Computed values

When triclinic C12H10Cl2CsN2O4 (space group P-1) is calculated with r²SCAN+rVV10, the in-plane electron effective mass is 1.2 m_e, the DOS effective mass m_d* of the conduction band is 4.0 m_e, the electron effective density of states (Nc) at 300 K is 2e+20 per cm³, the energy offset of the second conduction band from the first is 1.47 eV, the m_h is 4.8 m_e and the hole mass m_h along the layers is 3.2 m_e.

When Rb2UNpN4 (space group P2/m) is calculated with r²SCAN, the site-projected magnetic moment of U is 0.55 μB and the site-projected magnetic moment of Np is 2.29 μB.

We ran r²SCAN on cubic Zr6Zn23B (space group Fm-3m) and found that its average volume per atom is 15.1 Å3/atom.

When trigonal CaMgCu2Ga2 (space group P-3m1) is calculated with r²SCAN, the gallium electric field gradient (V_zz) is 6.44 ×10²¹ V/m², the EFG asymmetry parameter η at the Ga site is 0.00, the magnitude of the Ga quadrupole coupling constant is 26.6 MHz and the maximum gallium nuclear quadrupole resonance (NQR) frequency is 13.3 MHz.

When trigonal CsNaHfF6 (space group P-31c) is calculated with r²SCAN, the E_hull is 29 meV/atom, the atomisation energy per atom is 5.15 eV atom⁻¹, the mass per unit volume is 3.99 g/cm³ and the SOC-corrected formation energy is -3.660 eV atom⁻¹.

We ran HSE on rhombohedral Sr3YFeO6 (space group R-3c) and found that its calculated direct gap E_g^dir is 3.42 eV.

We ran r²SCAN on monoclinic Na2Au2Si (space group C2/c) and found that its ε_1 at 633 nm is -5.3 and its imaginary part of the dielectric constant at a wavelength of 633 nm is 12.

We ran r²SCAN+rVV10 on orthorhombic C12H13ClN2O (space group Pmn21) and found that its electron effective mass m* is 14.00 m_e.

We ran r²SCAN+rVV10 on Cs5CoO2Te (space group P4/mmm) and found that its Te 5s electron count per atom (filled states) is 1.8, its DOS-weighted average of E − E_VBM over occupied Te 5s states is -10.62 eV, its Te 5p electron count per atom (filled states) is 5.3 and its DOS-weighted average of E − E_VBM over occupied Te 5p states is -2.13 eV.

We ran r²SCAN on tetragonal ScPd12Bi3 (space group P4/mmm) and found that its Bi 6p electron count per atom (filled states) is 3.0 and its occupied Bi 6p band center relative to the Fermi level is -4.75 eV.

When monoclinic Ga2S3 (space group Cc) is calculated with r²SCAN, the average volume per atom is 21.8 Å3/atom. Measurements on Ga2S3 (Cc) find a volume of 21.34 Å³/atom (294 K, diffraction).

We ran r²SCAN on trigonal Rb3SrCd2F9 (space group P-3m1) and found that its nearest-neighbour bond length d(Cd–F) is 2.20 angstrom, its nearest-neighbour bond length d(Sr–F) is 2.35 angstrom and its nearest-neighbour bond length d(Rb–F) is 3.06 angstrom.